BaPtGe₃ in I4mm, No. 107; r2SCAN meta-GGA; DOS near EF (about ±0.2 eV) 0.344 states/eV per atom
Ta₅Ru in P4/mmm, No. 123, (110) surface, 11.3 Å thick; HSE06 hybrid DFT; work function φ 4.73 eV
ordered AlP₀.₈Sb₀.₂ in Cm, No. 8, (010) surface, 7.9 Å thick; vdW-DF-cx; calculated band-gap energy 1.19 eV
KYTe₂ in R3̄m, No. 166, (101̄0) surface, 7.7 Å thick; HSE06 hybrid DFT; calculated band-gap energy 1.05 eV
Ba₄Sr₄Si₃Ge in P4̄3m, No. 215; PET-MAD-S 1.6 (machine-learned potential); polycrystalline shear wave velocity 1.978 km/s; elastic-constant Debye temperature TD 192.4 K
Rb2LiLuCl6 in Fm-3m, neutral Cl vacancy, 40-atom cell; PBEsol+D3; calculated widest band gap in the vicinity of the Fermi level 3.994 eV; calculated gap between the highest occupied and lowest unoccupied levels 0.737 eV
Hf₃Pd₃BiSb₂ in P6̄2m, No. 189; HSE06 hybrid DFT; calculated band-gap energy 0.00 eV
Pt₈CuAg in P4/m, No. 83; MACE-MPA-0 (machine-learned potential); polycrystalline shear wave velocity 1.772 km/s; elastic-constant Debye temperature TD 239.2 K
LaScCu₄ in P6/mmm, No. 191, neutral antisite Sc on the La sublattice, 24-site supercell, all Δμ = 0 relative to the elemental phases; r2SCAN meta-GGA; defect formation enthalpy ΔHf 0.65 eV
RuCoCu, (101̄0)-oriented slab, ≈9 Å thick, Cu → Pd substitution at the outermost Cu sites; HISS; total magnetic moment per atom 1.17 Bohr magnetons per atom
andalusite (Al₂SiO₅), H atom occupying an O lattice site (site 4 of 4), site fraction 1/20; HSE06 hybrid DFT; unit-cell edge length a 7.879 Å; lattice parameter b 7.914 Å; length of lattice vector c 5.493 Å; average distance from the dopant site to its 2 nearest neighbors 1.816 Å; per-atom volume change ΔV/V0 0.164 %
PtCoGe in P3m1, No. 156, (112̄0) surface, 6.1 Å thick; PBEsol+DMFT; maximum long-time d-shell magnetic moment in the paramagnetic phase 1.352 Bohr magnetons; largest equal-time local magnetic moment of any d shell 1.729 Bohr magnetons; QP mass enhancement 3.485
In₄Au₃SnBi in P3m1, No. 156, Pb atom occupying an In lattice site (site 2 of 4), site fraction 1/16; DFT-LDA; DOS near EF (about ±0.4 eV) 0.376 states/eV per atom
Nb₂VS₆ in P3̄1m, No. 162; DFT-LDA (remark: doubtful: it includes the strain energy of another functional's geometry); formation energy per atom -1.11 eV/atom
Y₂RuFe₃ in P6₃/mmc, No. 194; DFT (PBEsol); bulk modulus B0 125 GPa
Hf₄MoPd₃ in P4/mmm, No. 123, neutral antisite Mo on the Hf sublattice (8-fold site), 32-site supercell, all Δμ = 0 relative to the elemental phases; PET-MAD-S 1.6 (machine-learned potential); defect formation enthalpy ΔHf 1.58 eV
Ta₂Mo in P3̄m1, No. 164, (101̄0) surface, 11.9 Å thick; EAM (force field); surface energy σ 2.44 J/m²
β-GaS in P63/mmc, V substituting for S, 1 in 16; DFT-LDA (remark: doubtful: the moment doesn't fit the electron count, so bands are partly filled on this k-mesh); net spin magnetic moment per cell 3.875 Bohr magnetons; largest on-site spin moment 2.652 Bohr magnetons
Sc₂PdZn₆ in C2/m, No. 12; r2SCAN meta-GGA; formation energy per atom -0.38 eV/atom
ordered In₀.₅Al₀.₅P in I4̄2d, No. 122, Zn atom occupying an In lattice site, site fraction 1/8; HSE06 hybrid DFT; calculated widest band gap in the vicinity of the Fermi level 2.348 eV; calculated gap between the highest occupied and lowest unoccupied levels 0.000 eV [expt.: In0.5Al0.5P (alloy, F-43m): smallest direct gap 2.61 eV (film, 6e+17 carriers per cm³, p-type cladding layer in laser structure, photoreflectance)]
HfCrAs in P31m, No. 157, Fe atom occupying a Cr lattice site, site fraction 1/9; SOGGA (remark: doubtful: it includes the strain energy of another functional's geometry); ΔE_sub -0.37 eV
Lu₂GeSiO₇ in Cm, No. 8, neutral Lu vacancy, 33-site supercell, all Δμ = 0 relative to the elemental phases; BEEF-vdW (remark: doubtful: it includes the strain energy of another functional's geometry); defect formation enthalpy ΔHf 14.35 eV
HfZr₃MoC₅ in R3m, No. 160, O atom occupying a C lattice site (site 3 of 5), site fraction 1/15; r2SCAN+D3(BJ) (remark: doubtful: it includes the strain energy of another functional's geometry); ΔE_sub -4.48 eV
Sc₅Ag₄In in P4/mmm, No. 123, (110) surface, 7.2 Å thick; HSE06 hybrid DFT; DOS near EF (about ±0.2 eV) 0.749 states/eV per atom
Ni₅Ge in Cmmm, No. 65, (010) surface, 5.2 Å thick; DFT-LDA; DOS near EF (about ±0.2 eV) 1.245 states/eV per atom; spin polarisation in the vicinity of the Fermi level -47.95 %; largest on-site spin moment 0.366 Bohr magnetons
TiCrMnAl in F-43m, (110) surface, 6.3 Å film; DFT (PBEsol) (remark: doubtful); DOS near EF (about ±0.2 eV) 1.177 states/eV per atom; spin polarisation in the vicinity of the Fermi level -11.82 %; largest on-site spin moment 2.662 Bohr magnetons
Al₂SSe₂ in I4₁md, No. 109; HSE06 hybrid DFT; calculated widest band gap in the vicinity of the Fermi level 3.617 eV; calculated gap between the highest occupied and lowest unoccupied levels 3.617 eV
LaFe₂AlO₆ in Imm2, No. 44, (100) surface, 5.6 Å thick; HSE03; EA 3.65 eV
LiCdInTeSe₂ in P1, No. 1; MACE-MPA-0 (machine-learned potential); formation energy per atom -0.73 eV/atom
Si₅GeC₂Sn₂ in Cm, No. 8; rSCAN; calculated band-gap energy 0.45 eV
Zr₂Ni₇ in C2/m, No. 12, (001) surface, 11.9 Å thick; DFT (PBEsol); surface energy σ 2.45 J/m²
Pb2SSe in Pmmm, neutral S interstitial, 24-atom cell; HSE06 hybrid DFT; calculated widest band gap in the vicinity of the Fermi level 0.710 eV; calculated gap between the highest occupied and lowest unoccupied levels 0.710 eV [expt.: undoped PbS0.5Se0.5 (alloy, Fm-3m): band gap 0.33 eV (300 K)]